How well do first-principles methods describe C4H14CoN2O6P2 (C2/c)?

Volume. Calculations give 9.16 Å³/atom with r2SCAN+rVV10. Experiment gives 9.47 Å³/atom (293 K, diffraction).